{"compound": "AuSn₂", "space_group": "No. 166", "system": "shear strain of +1.5% between the [11-20] and [0001] directions", "method": "HSE06 hybrid DFT", "remark": "without LO-TO splitting", "highest phonon wavenumber at q = 0 (without LO–TO splitting) [cm⁻¹]": 105}
{"compound": "CaLaAuCu", "space_group": "F-43m", "method": "PET-OMAD-S (machine-learned potential)", "remark": "without LO-TO splitting", "highest phonon wavenumber at q = 0 (without LO–TO splitting) [cm⁻¹]": 170}
{"compound": "Zr₂AgAuZn₂", "space_group": "No. 187", "system": "at a pressure of 5 GPa", "method": "HSE06 hybrid DFT", "remark": "without LO-TO splitting", "highest phonon wavenumber at q = 0 (without LO–TO splitting) [cm⁻¹]": 246}
{"compound": "SrRhNiGa2", "space_group": "I-4m2", "method": "DFT (PBEsol)", "remark": "without LO-TO splitting", "highest phonon wavenumber at q = 0 (without LO–TO splitting) [cm⁻¹]": 264}
{"compound": "Sr₂AlNbO₆", "space_group": "No. 87", "method": "r2SCAN meta-GGA", "remark": "doubtful; without LO-TO splitting", "highest phonon wavenumber at q = 0 (without LO–TO splitting) [cm⁻¹]": 848}
{"compound": "BaSrCa2O2S2", "space_group": "P3m1", "method": "r2SCAN meta-GGA", "remark": "without LO-TO splitting", "highest phonon wavenumber at q = 0 (without LO–TO splitting) [cm⁻¹]": 556}
{"compound": "HgSn₄SeTe₄", "space_group": "No. 107", "method": "DFT (PBEsol)", "remark": "doubtful: the cells may differ in a second way, such as a distortion that only some of them made, so their differences needn't come from the stated change; without LO-TO splitting", "highest phonon wavenumber at q = 0 (without LO–TO splitting) [cm⁻¹]": 121}
{"compound": "Sn2HfTe6", "space_group": "C2/m", "method": "rev-vdW-DF2", "remark": "without LO-TO splitting", "highest phonon wavenumber at q = 0 (without LO–TO splitting) [cm⁻¹]": 162}
{"compound": "Ti₂TaSn", "space_group": "No. 63", "method": "r2SCAN meta-GGA", "remark": "without LO-TO splitting", "highest phonon wavenumber at q = 0 (without LO–TO splitting) [cm⁻¹]": 291}
{"compound": "ZrAsP", "space_group": "No. 129", "method": "DFT (PBEsol)", "remark": "without LO-TO splitting", "highest phonon wavenumber at q = 0 (without LO–TO splitting) [cm⁻¹]": 326}
{"compound": "Bi₂WO₆", "space_group": "No. 41", "system": "at a pressure of 4 GPa", "method": "DFT (PBEsol)", "remark": "without LO-TO splitting", "highest phonon wavenumber at q = 0 (without LO–TO splitting) [cm⁻¹]": 1001, "expt.": "Bi2WO6 (orthorhombic Aurivillius, Pca21) at ambient pressure: highest zone-centre phonon 816 cm⁻¹ (powder, 300 K, Raman)"}
{"compound": "LuMoO4Br", "space_group": "P-1", "system": "-1.6% uniaxial strain along [001]", "method": "PET-OMAD-S (machine-learned potential)", "remark": "without LO-TO splitting", "highest phonon wavenumber at q = 0 (without LO–TO splitting) [cm⁻¹]": 912}